TaMgLaBaO6 in #82, start: r²SCAN
functional: G0W0@r2SCAN
minimum direct gap from r²SCAN-based G₀W₀: 6.61 eV
smallest vertical gap minus band gap by single-shot GW on r2SCAN orbitals: 0.00 eV

SnCsAs in #186, start: r²SCAN
functional: G0W0@r2SCAN
minimum direct gap from r²SCAN-based G₀W₀: 0.81 eV
smallest vertical gap minus band gap by single-shot GW on r2SCAN orbitals: 0.10 eV

Be2NaF5 in #9, start: r²SCAN
functional: G0W0@r2SCAN
minimum direct gap from r²SCAN-based G₀W₀: 12.53 eV
smallest vertical gap minus band gap by single-shot GW on r2SCAN orbitals: 0.03 eV

Tl3InS4 in P-3m1, start: r²SCAN
functional: G0W0@r2SCAN
minimum direct gap from r²SCAN-based G₀W₀: 1.51 eV
smallest vertical gap minus band gap by single-shot GW on r2SCAN orbitals: 0.91 eV

Rb6O5 in #148
functional: G0W0@r2SCAN
minimum direct gap from r²SCAN-based G₀W₀: 3.44 eV
smallest vertical gap minus band gap by single-shot GW on r2SCAN orbitals: 0.00 eV

AgYS2 in #166, start: r²SCAN
functional: G0W0@r2SCAN
minimum direct gap from r²SCAN-based G₀W₀: 3.52 eV
smallest vertical gap minus band gap by single-shot GW on r2SCAN orbitals: 0.23 eV

NaNbO3 in R3c
functional: G0W0@r2SCAN
minimum direct gap from r²SCAN-based G₀W₀: 4.63 eV
smallest vertical gap minus band gap by single-shot GW on r2SCAN orbitals: 0.00 eV
measured: NaNbO3 (Pbcm): smallest direct gap 4.45 eV (295 K, spectroscopic ellipsometry)

TaLuO4 in #88
functional: G0W0@r2SCAN
minimum direct gap from r²SCAN-based G₀W₀: 6.75 eV
smallest vertical gap minus band gap by single-shot GW on r2SCAN orbitals: 0.10 eV